[PET-OMat-S (machine-learned potential)] monoclinic Pt3Cd3SnSb (Pm): bulk modulus K = 71 GPa
[SevenNet-l3i5 (machine-learned potential)] monoclinic Pt3Ni5Ge3Si5 (Pm): bulk modulus K = 159 GPa
[PET-OMat-S (machine-learned potential)] tetragonal TaHfWC3 (I4mm): bulk modulus K = 291 GPa
[GGA-PBE] cubic ScN (scandium nitride) (Fm-3m), lattice fixed to that of InN: bulk modulus K = 115 GPa [measured: ScN (Fm-3m): bulk modulus 221 GPa (powder, synchrotron XRD in a diamond anvil cell to 53.9 GPa)]
[MACE-MPA-0 (machine-learned potential)] monoclinic Pb3ZrNb2O9 (Pm): bulk modulus K = 102 GPa
[Tersoff (force field)] rhombohedral Ge5Si9 (R3m): bulk modulus K = 89 GPa
[GFN1-xTB (tight binding)] monoclinic Ga2AlPAs2 (C2): bulk modulus K = 61 GPa
[SevenNet-l3i5 (machine-learned potential)] trigonal HfSi7C8 (P3m1): bulk modulus K = 192 GPa
[rVV10] hexagonal WSn3Te8 (P-6m2), lattice fixed to that of WMo3Te8 (remark: doubtful: differences from other cells or methods may come from unequal k-meshes, smearings or other settings): bulk modulus K = 68 GPa
[SevenNet-l3i5 (machine-learned potential)] trigonal ordered Ga0.5Al0.5N (P3m1): bulk modulus K = 181 GPa
[GGA-PBEsol] vacancy-ordered double perovskite rubidium hexabromoplatinate (Fm-3m): bulk modulus K = 13 GPa
[GGA-PBEsol] 4H-silver (P6_3/mmc): bulk modulus K = 118 GPa [measured: Ag (Fm-3m): bulk modulus 103.8 GPa (300 K, adiabatic)]
[PET-OMAD-S+D3(BJ) (machine-learned potential)] trigonal Ga2AlSb3 (P3m1): bulk modulus K = 54 GPa
[GGA-PBE] TiGeO4 (Cmmm): bulk modulus K = 204 GPa
[MACE-MPA-0 (machine-learned potential)] trigonal ZrTaAlC (P3m1): bulk modulus K = 152 GPa
[GGA-PBE] InSb (F-43m), on the lattice of GaSb: bulk modulus K = 87 GPa [measured: unstrained InSb (zincblende, F-43m): bulk modulus 47 GPa]
[GGA-PBE] cubic Li2AgTl (Fm-3m): bulk modulus K = 34 GPa
[LDA] rhombohedral ordered HgSe0.5Te0.5 (R3m): bulk modulus K = 51 GPa
[r²SCAN] B20 cobalt monosilicide (P2_13): bulk modulus K = 248 GPa [measured: bulk modulus 207 GPa]
[r²SCAN] hexagonal TaN (tantalum nitride) (P6_3/mmc): bulk modulus K = 348 GPa [measured: TaN (phase not stated): bulk modulus 288 GPa]
[GGA-PBEsol] trigonal GeSi11 (P3m1): bulk modulus K = 92 GPa
[MACE-MPA-0 (machine-learned potential)] tetragonal LaSmCuO4 (I4mm): bulk modulus K = 130 GPa
[PBE+D4] wurtzite aluminum arsenide: bulk modulus K = 74 GPa [measured: AlAs (zincblende, F-43m): bulk modulus 77 GPa]
[PET-OMAD-S (machine-learned potential)] cubic ordered W0.5Mo0.5O3 (Fm-3m): bulk modulus K = 224 GPa
[PET-OMat-S (machine-learned potential)] tetragonal Sr2MoCrO6 (P4/mmm) (remark: not the ground state): bulk modulus K = 152 GPa
[MACE-MPA-0 (machine-learned potential)] rhombohedral TiNiSi4 (R-3m): bulk modulus K = 109 GPa
[PET-MAD-S 1.6 (machine-learned potential)] monoclinic TaVSe5 (Pm): bulk modulus K = 17 GPa
[GGA-PBE] β′-AgZn (Pm-3m): bulk modulus K = 91 GPa
[PET-OMat-S (machine-learned potential)] orthorhombic Ru3RhCo2Al6 (Cmmm): bulk modulus K = 188 GPa
[GGA-PBEsol] trigonal LaLuO3 (lanthanum lutetium oxide) (P3m1): bulk modulus K = 137 GPa
[PET-OMat-S (machine-learned potential)] orthorhombic RuCoPtSi6 (Imm2) (remark: doubtful: it relaxed to a cell whose proportions differ from the given one's by over 8%): bulk modulus K = 149 GPa
[GGA-PBEsol] cubic K2PtH6 (potassium hexahydridoplatinate) (Fm-3m): bulk modulus K = 18 GPa